C7 Hf1 Ta6 (space group Immm); PET-OMAD-S (machine-learned potential); energy of formation: -0.75 eV/atom
Nd1 Pd2 Si2 (space group I4/mmm); DFT-PBEsol; lattice constant a: 4.137 Å; lattice constant c: 10.04 Å; density: 7.985 g/cm³; mean distance to the nearest neighbour: 2.560 Å; shortest distance from Nd to its first shell of neighbours: 3.155 Å; longest distance from Nd to its first shell of neighbours: 3.253 Å; vs measured: a = 4.203, c = 9.891 Å (powder, diffraction)
CsCl-type ScAl, +4.5% (111) biaxial strain, out-of-plane dimension fixed; DFT-PBE; lowest optical phonon at the zone centre (negative if imaginary): 224.9 cm⁻¹
C2 In1 V1 (space group P3m1), P3m1 ordering, 40% unlike pairs; PBE+SOC (remark: doubtful: a label or description may not fit the structure that was computed); density of states within about 0.4 eV of the Fermi level: 0.347 states/eV per atom
lithium bromide (space group P63/mmc), (10-10) plane strained biaxially by -1%; GLLB-SC; calculated smallest direct gap: 8.303 eV; vs measured: unstrained LiBr (NaCl structure, Fm-3m): band gap 7.6 eV
Ag6 Cu6 Sb1 Sn3 (space group Pmm2), (001) plane strained biaxially by -3%; MACE-MPA-0 (machine-learned potential); volume: 17.0 Å³/atom
Mo1 Nb4 W3 (space group Pm), (001) plane strained biaxially by -1.5%; PET-MAD-S 1.6 (machine-learned potential); energy relative to the unstrained cell: 6.046 meV/atom; mean in-plane stress, positive in tension: -3.884 GPa
iron carbide (space group Pnma); revPBE; net moment: 1.38 μB/atom; vs measured: saturation moment per atom 1.2 μB (cementite, 291 K, average per Fe atom at 18 C)